ordered Ba0.5Ca0.5CO3 [R-3m] / DFT-PBEsol (remark: without LO-TO splitting) / ω_max(Γ) 1459 cm^-1; vs lab value: Ba0.5Ca0.5CO3 (P21/m): highest zone-centre phonon = 1511 cm⁻¹ (295 K, Raman scattering)
HfSi4C5 [R3m] / rev-vdW-DF2 / theoretical min. direct gap 1.483 eV
NaCl-type NaBr, -2.4% biaxial strain in the (001) plane / AM05 / minimum optical phonon frequency ω_min at the Γ point (imaginary modes negative) 107.8 cm^-1 / average electronic part of the relative permittivity 2.880 / zero-frequency electronic refractive index (directional average) 1.697 / optical birefringence (extraordinary minus ordinary) 0.003; vs lab value: unstrained NaBr (Fm-3m): refractive index = 1.616 (at 2000 nm); unstrained NaBr (rocksalt, Fm-3m): electronic permittivity = 2.6 (long-wavelength electronic)
ordered In0.5Ga0.5Sb [Ima2] / SevenNet-0 (machine-learned potential) / average volume per atom 33 Å^3/atom
Fe4CoPt5 [P4/mmm], -2.25% uniaxial strain along [100] / DFT-PBEsol / magnetic moment 1.5 μB per atom
ZrSnO4 [P-3m1] / PBE+D3(BJ) / cell parameter a 3.246 angstrom / c lattice constant 9.136 angstrom / crystal density 5.455 g/cm3 / average nearest-neighbour interatomic distance 2.118 angstrom / shortest center-to-vertex distance in the Sn coordination polyhedron 2.125 angstrom / longest center-to-vertex distance in the Sn coordination polyhedron 2.125 angstrom
beta-Sn [I41/amd], +2% biaxial strain in the (001) plane, other dimensions held / PET-MAD-S 1.6 (machine-learned potential) / minimum optical phonon frequency ω_min at the Γ point (imaginary modes negative) 37.24 cm^-1
ordered Mg0.5Zn0.5O [Cm], -1% uniaxial strain along [100] / DFT-PBE / cell parameter a 11.75 angstrom / lattice parameter b 3.312 angstrom / c lattice constant 7.762 angstrom / crystal density 4.134 g/cm3 / average nearest-neighbour interatomic distance 1.989 angstrom / shortest center-to-vertex distance in the Zn coordination polyhedron 1.988 angstrom
ordered Sn0.3Ge0.3Si0.4 [Imm2] / GFN1-xTB (tight binding) / average volume per atom 26 Å^3/atom
HfTiNbN3 [P3m1] / PET-OMat-S (machine-learned potential) / average volume per atom 11 Å^3/atom
Co3PtSi4 [R3] / PET-OMat-S (machine-learned potential) / K_0 206 GPa
K2Ni2Nb4O13 [C2/m] / DFT-r2SCAN / highest spin magnetic moment among all atomic sites 1.680 Bohr magnetons
ordered SnS0.375Se0.625 [C2/m] / DFT-PBEsol (remark: doubtful: it includes the strain energy of another functional's geometry) / ΔH_f -0.4 eV/atom
RuCrN2 [P3m1] / PET-OMat-S (machine-learned potential) (remark: without LO-TO splitting) / ω_max(Γ) 603 cm^-1
Zr10AlIn6Sn [P-31m] / SevenNet-l3i5 (machine-learned potential) / minimum optical phonon frequency ω_min at the Γ point (imaginary modes negative) 42.64 cm^-1
AuGaAl [R-3m] / LAK / near-Fermi-level density of states (DOS, window half-width ≈ 0.2 eV) 0.270 states/eV per atom